| crystal | space group | method | remark | result | measured |
|---|---|---|---|---|---|
| MgMn₄Ge₃ | Pnma | r2SCAN | - | total magnetic moment per atom 0.0 μB/atom | - |
| Ta₂Co₉Si (0001) | P-3m1 | r2SCAN | - | surface formation energy 2.3 J/m² | - |
| Na₂V₃O₇ | C2/m | r2SCAN | - | density 4.27 g/cm^3; E_hull (compound itself excluded from the hull) 73 meV/atom; crystal binding energy relative to isolated atoms 5.49 eV atom⁻¹ | - |
| KSb | P2₁/c | r2SCAN+rVV10 | - | ΔH_f -0.6 eV atom⁻¹ | formation enthalpy = -83 kJ/mol (298 K, thermochemical tables) |
| Ba3Zn2O5 | P21/c | r2SCAN | - | total magnetic moment per atom 0.0 μB/atom | - |
| BeB2O4 | P-1 | HSE06 | - | calculated E_g^dir 9.53 eV | - |
| TaFe₃ | P4/mmm | r2SCAN | the magnetic order is undecided | total magnetic moment per atom 1.5 μB/atom | - |
| ZnTi₂GeS₆ | Pna2₁ | r2SCAN+rVV10 | - | ΔH_f -1.1 eV atom⁻¹ | - |